Within PBEsol, B2 TiAu [Pm-3m] is found to have a D(E) averaged from about 0.2 eV below to about 0.2 eV above E_F of 1.373 states/eV per atom, an average Fermi velocity of 2.749 10⁵ m/s, a degree of spin polarisation around E_F of 25.36 % and a max. atomic spin moment m_s of 0.481 Bohr magnetons. Experiment gives TiAu (Pmma) an ordered moment of 0.15 μB (for Ti, at 2 K, by neutron diffraction, on a polycrystal).
Within LDA+U, triclinic Cu1 Mn1 O2 [No. 2] is found to have a m_e* of 1.02 m0.